DFT results

Task: estimate the PBEsol result for HgGa4As4Se (R3m, No. 160) (remark: without LO-TO splitting).
Answer: highest-frequency Γ mode without LO–TO splitting 267 cm⁻¹

Q: What does PBEsol give for Sr4PbSe5 (I4/m, No. 87) (with the lattice vectors of Sr4PbS5) (remark: without LO-TO splitting)?
A: The highest-frequency Γ mode without LO–TO splitting is 187 cm⁻¹.

Q: What does PET-MAD-S 1.6 (machine-learned potential) give for MgZrIn6 (P4/mmm, No. 123) (remark: without LO-TO splitting)?
A: The highest-frequency Γ mode without LO–TO splitting is 175 cm⁻¹.

Q: What does r2SCAN give for Sr6AgN (C2/m, No. 12) (remark: without LO-TO splitting)?
A: The highest-frequency Γ mode without LO–TO splitting is 275 cm⁻¹.

Q: What does r2SCAN give for HfAuCoZn (F-43m, No. 216) (remark: not the ground state; without LO-TO splitting)?
A: The highest-frequency Γ mode without LO–TO splitting is 175 cm⁻¹.

Task: estimate the PBEsol result for SrMg2Sn2 (I4/mmm, No. 139) (-1.2% strain applied along the [110] axis) (remark: without LO-TO splitting).
Answer: highest-frequency Γ mode without LO–TO splitting 249 cm⁻¹

Task: estimate the r2SCAN result for ordered EuPd2As0.5P1.5 (Amm2, No. 38) (remark: without LO-TO splitting).
Answer: highest-frequency Γ mode without LO–TO splitting 396 cm⁻¹

Q: What does SevenNet-0 (machine-learned potential) give for Ni2Zn2Ge (P-3m1, No. 164) (remark: without LO-TO splitting)?
A: The highest-frequency Γ mode without LO–TO splitting is 241 cm⁻¹.

Task: estimate the PBEsol result for BeSe (P42/mnm, No. 136) (+1% strain applied along the [001] axis) (remark: without LO-TO splitting).
Answer: highest-frequency Γ mode without LO–TO splitting 563 cm⁻¹
In experiments on BeSe (F-43m), the highest zone-centre phonon is 501 cm⁻¹ (film, Raman scattering).

Task: estimate the PBEsol+D3(BJ)-ATM+SOC result for BaSi2 (P4332) (-1.2% biaxial strain in the (001) plane) (remark: without LO-TO splitting).
Answer: highest-frequency Γ mode without LO–TO splitting 405 cm⁻¹
When BaSi2 (orthorhombic, Pnma) is measured, the highest zone-centre phonon is 486 cm⁻¹ (film, Raman microscopy).

Q: What does r2SCAN give for Ca2RhPt3 (R-3m, No. 166) (applied [1-100]–[0001] shear of +4.5%) (remark: without LO-TO splitting)?
A: The highest-frequency Γ mode without LO–TO splitting is 243 cm⁻¹.

Q: What does PBEsol give for Nb5Fe (P4/mmm) (+1.6% biaxial strain in the (001) plane, other dimensions held) (remark: without LO-TO splitting)?
A: The highest-frequency Γ mode without LO–TO splitting is 231 cm⁻¹.

Task: estimate the vdW-DF3-opt2 result for AgInC4N4 (P-43m) (remark: without LO-TO splitting).
Answer: highest-frequency Γ mode without LO–TO splitting 2245 cm⁻¹

Task: estimate the PBEsol+D3(BJ)-ATM result for Na2LiN9 (C2/m) (remark: without LO-TO splitting).
Answer: highest-frequency Γ mode without LO–TO splitting 2192 cm⁻¹

Task: estimate the HSE06 result for K2BaSrSb2 (P-4m2) (remark: without LO-TO splitting).
Answer: highest-frequency Γ mode without LO–TO splitting 140 cm⁻¹

Q: What does SevenNet-l3i5 (machine-learned potential) give for Ta4WN5 (P-6m2, No. 187) (remark: without LO-TO splitting)?
A: The highest-frequency Γ mode without LO–TO splitting is 656 cm⁻¹.

Task: estimate the PET-MAD-S 1.6 (machine-learned potential) result for SrCu2 (Fd-3m, No. 227) (remark: without LO-TO splitting).
Answer: highest-frequency Γ mode without LO–TO splitting 144 cm⁻¹

Task: estimate the PBEsol result for Li5NbO5 (C2/m) (remark: without LO-TO splitting).
Answer: highest-frequency Γ mode without LO–TO splitting 721 cm⁻¹

Q: What does r2SCAN+D3(BJ)-ATM give for BaCdH2O2F2 (Pm, No. 6) (remark: without LO-TO splitting)?
A: The highest-frequency Γ mode without LO–TO splitting is 3572 cm⁻¹.

Q: What does r2SCAN give for TiRhPdAg (Pmmm, No. 47) (with the lattice vectors of ZrRhPdAg) (remark: without LO-TO splitting)?
A: The highest-frequency Γ mode without LO–TO splitting is 197 cm⁻¹.

Task: estimate the MACE-MPA-0 (machine-learned potential) result for Ti3Cu4 (I4/mmm, No. 139) (+1% strain applied along the [001] axis) (remark: without LO-TO splitting).
Answer: highest-frequency Γ mode without LO–TO splitting 283 cm⁻¹

Q: What does PBEsol give for Ga2ZnGeO6 (R3, No. 146) (remark: without LO-TO splitting)?
A: The highest-frequency Γ mode without LO–TO splitting is 673 cm⁻¹.

Task: estimate the PBEsol result for AgSnGaF6 (P312, No. 149) (at p = 15 GPa) (remark: without LO-TO splitting).
Answer: highest-frequency Γ mode without LO–TO splitting 555 cm⁻¹

Q: What does r2SCAN give for ordered Al0.8Ga0.2P0.2As0.8 (R3m, No. 160) (remark: without LO-TO splitting)?
A: The highest-frequency Γ mode without LO–TO splitting is 412 cm⁻¹.

Task: estimate the r2SCAN result for TaNbAsP (Pmm2) (remark: without LO-TO splitting).
Answer: highest-frequency Γ mode without LO–TO splitting 384 cm⁻¹

Q: What does PBEsol give for Hf4PtRh (P4/mmm, No. 123) (remark: without LO-TO splitting)?
A: The highest-frequency Γ mode without LO–TO splitting is 178 cm⁻¹.

Task: estimate the r2SCAN result for In3Al2PAs4 (R3m) (remark: without LO-TO splitting).
Answer: highest-frequency Γ mode without LO–TO splitting 371 cm⁻¹

Q: What does HSE06 give for ZrV3 (Fm-3m, No. 225) (with the lattice vectors of TiV3) (remark: without LO-TO splitting)?
A: The highest-frequency Γ mode without LO–TO splitting is 282 cm⁻¹.

Task: estimate the PBEsol result for WPdPt (Cmcm) (+3.6% biaxial strain in the (100) plane) (remark: without LO-TO splitting).
Answer: highest-frequency Γ mode without LO–TO splitting 198 cm⁻¹

Task: estimate the PBEsol result for RbLi2VO4 (I-42m, No. 121) (remark: without LO-TO splitting).
Answer: highest-frequency Γ mode without LO–TO splitting 816 cm⁻¹

Task: estimate the PBEsol result for Ti2CuPd5 (I4/mmm, No. 139) (ε_biax = -3.6% in the (001) plane) (remark: without LO-TO splitting).
Answer: highest-frequency Γ mode without LO–TO splitting 271 cm⁻¹

Q: What does PBEsol give for Al3B3As4Sb2 (P3m1, No. 156) (ε_biax = +0.75% in the (0001) plane) (remark: without LO-TO splitting)?
A: The highest-frequency Γ mode without LO–TO splitting is 606 cm⁻¹.